DFT results

orthorhombic Pt2Tb3Si3 in Cmcm, pH: 7 | a Pourbaix diagram (r²SCAN, with tabulated energies of ions and oxides) | driving force to decompose in water at pH 7 and 1.23 V: 6.13 eV per atom | share of its atoms other than O and H that dissolve or leave as gas at pH 7 and 1.23 V: 50 % | volume of the solids with oxygen that it turns into at pH 7 and 1.23 V, over its own: 0.8
tetragonal Co2BaP2 in I4/mmm, (103)-oriented surface | r²SCAN | surface energy: 0.93 J/m2
6R-CaSi2 in R-3m, (01-15)-oriented surface | r²SCAN+rVV10 | surface energy: 1.14 J/m2
trigonal SnTe5 in P-3m1, (01-14)-oriented surface | r²SCAN+rVV10 | surface energy: 0.34 J/m2
MnAl2O4 spinel in Fd-3m | r²SCAN+U, at 300 K with vibrations | volume at 300 K with vibrations by r2SCAN+U: 9.99 Å³ per atom
rhombohedral Al15FeSb12As4 in R3m | r²SCAN+rVV10 | density: 4.22 g/cm³ | cohesive energy: 3.57 eV/atom
rhombohedral TiNa2TeO6 in R3 | HSE | calculated least direct gap: 4.51 eV
tetragonal Sn16CdBe15P32 in P-4, (121)-oriented surface | r²SCAN (remark: may be polar) | surface energy: 1.02 J/m2